Simulation summary

the Nb$_3$IrPt$_2$(101) surface (No. 123) (d$_{slab}$ = 8.2 Å) was studied in DFT (PBEsol), where its surface energy γ equals 2.93 J m⁻².
Within hybrid DFT (HSE06), the LaPdGa$_2$Si(100) surface (No. 44) (d$_{slab}$ = 4.2 Å) is found to have a WF of 3.85 eV.
Within PBEsol+SOC, the V$_\text{Cd}^{0}$ defect in CdO (No. 87) (supercell of 24 atoms) is found to have a net magnetic moment of the simulation cell (spin only) of 1.996 μ_B, a largest local magnetic moment (spin contribution) of 0.519 μ_B and a maximum on-site orbital magnetic moment (absolute value) of 0.004 μ_B.
In experiments on B2S2O9 (C2), a = 7.76, b = 4.166, c = 8.613 Å (quoted from Logemann and Wickleder, on the paper's own axes). B$_2$S$_2$O$_9$ (No. 5) was studied in HSE06+D3, where its lattice parameter a equals 7.771 Å, its cell length b equals 4.190 Å, its unit-cell parameter c equals 8.664 Å, its density equals 2.713 g/cm³, its average nearest-neighbour interatomic distance equals 1.434 Å and its lattice angle β of the conventional cell equals 94.45 deg.
V_Rb⁰ in RbK₂Ag₃Sb₂ (R3̄m) (32-atom cell, from the pure elements) was studied in hybrid DFT (HSE06) (remark: doubtful: it includes the strain energy of another functional's geometry), where its ΔE$_f$ equals 2.33 eV.
Within SG4, the (110) surface of Bi2Si2O7 (C2/m) (5.6 Å film) is found to have an electron affinity (EA) of 3.43 eV.
Within rVV10, the Ta$_\text{Mo}^{0}$ defect (next to 6 Se) in Ta$_2$Mo$_2$Se$_5$Te$_3$ (No. 156) (pure-element reservoirs, 36-atom supercell) is found to have a ΔE$_f$ of -0.63 eV.
Within DFT (PBEsol), BaCO3 (Ama2) is found to have a lattice parameter a of 9.266 Å, a cell length b of 7.076 Å and a unit-cell parameter c of 4.868 Å.
Within HSE12s, the Sc$_2$ZrN$_3$(001) surface (No. 71) (d$_{slab}$ = 4.8 Å) is found to have a WF of 2.25 eV.
the Sc$_2$RhPd(110) surface (No. 123) (d$_{slab}$ = 6.8 Å) was studied in MACE-MPA-0 (machine-learned potential), where its surface energy γ equals 1.26 J m⁻².
Within HISS, NbSn$_2$Se$_2$S$_4$ (No. 12) is found to have a density of states N(E) averaged over approximately E$_F$ ± 0.4 eV of 0.167 states/eV per atom.
Within r²SCAN+D3(BJ)+SOC, the V$_\text{Zr}^{0}$ defect (site 1 of 5) in Hf$_2$Zr$_5$C$_3$N$_4$ (No. 8) (supercell of 42 atoms) is found to have a density of states N(E) averaged over approximately E$_F$ ± 0.4 eV of 0.215 states/eV per atom.
Pd$_5$AuAl$_6$ (No. 10) was studied in DFT (PBEsol), where its density of states N(E) averaged over approximately E$_F$ ± 0.4 eV equals 0.290 states/eV per atom.
The Br$_\text{O}$ defect in BaCu$_2$O$_2$ (No. 141) (1/12 substitution) was studied in DFT (r2SCAN) (remark: doubtful: the moment doesn't fit the electron count, so bands are partly filled on this k-mesh), where its net magnetic moment of the simulation cell (spin only) equals 0.774 μ_B and its largest local magnetic moment (spin contribution) equals 0.138 μ_B.
Within vdW-DF2, Al$_4$NP$_2$As (No. 8) is found to have a calculated largest E$_g$ near the Fermi energy of 0.397 eV and a calculated gap between the highest occupied and lowest unoccupied levels of 0.397 eV.
Within hybrid DFT (HSE06), the In$_\text{Ag}$ defect in LaPt$_4$Ag (No. 216) (1/8 substitution) (remark: doubtful: it includes the strain energy of another functional's geometry) is found to have a ΔE$_{sub}$ of -1.22 eV.